Task: estimate the r2SCAN result for the (311) facet of Ag1 Rh2 S4 (Fd-3m).
Answer: surface energy 0.8 J/m2

Q: What does r2SCAN+rVV10 give for Cl1 O4 Tm3 (Cmcm)?
A: The elongation of the equilibrium shape is 1.03, the flatness of the equilibrium shape is 1.068, the share of the equilibrium shape on its main form of face is 36 %, the mean surface energy of the equilibrium shape is 1.19 J/m², the formation energy of a 5 nm particle is -3.707 eV per atom and the sphericity of the equilibrium shape is 0.90.

Task: estimate the r2SCAN result for Nb12Al3C8 (P63/mcm).
Answer: formation energy -0.7 eV/atom

Task: estimate the the study of a defect (r2SCAN+rVV10, against HSE06's band edges) result for In incorporated on the Ge sublattice in Ag2 Ge1 Mg1 Se4 (I-4).
Answer: defect's formation energy in mid-gap, under the growth that favours it 0.63 eV

Task: estimate the r2SCAN+rVV10 result for Rb1 Se2 Tb1 (R-3m).
Answer: formation energy -2.0 eV/atom

Q: What does r2SCAN give for Ho1 Ir2 Zr3 (Fd-3m)?
A: The shear modulus is 31 GPa and the Young's modulus is 86 GPa.

Task: estimate the r2SCAN result for Dy3Ag4Sn4 (Immm).
Answer: formation energy -0.5 eV/atom

Task: estimate the r2SCAN, from the Fermi surface result for Al20 Cr2 Pr1 (Fd-3m).
Answer: mean plasma frequency 3.04 eV

Task: estimate the r2SCAN+rVV10 result for Bi2 Br1 Lu1 O4 (P4/mmm).
Answer: volume 17 Å³/atom
Measurements on Bi2 Br1 Lu1 O4 (P4/mmm) find a volume of 16.82 Å³/atom (diffraction).

Q: What does r2SCAN+D4 give for Ge4 S1 Se3 (P-1)?
A: The magnetic moment is 0.0 μB/atom.

Q: What does r2SCAN give for L12 VPd3?
A: The bulk modulus is 183 GPa.
In experiments on VPd3 (I4/mmm), the bulk modulus is 180.3 GPa (ultrasonic sound velocities at 10 MHz).

Q: What does HSE06 give for As1 B15 Se16 (Cm)?
A: The calculated band gap is 1.5 eV.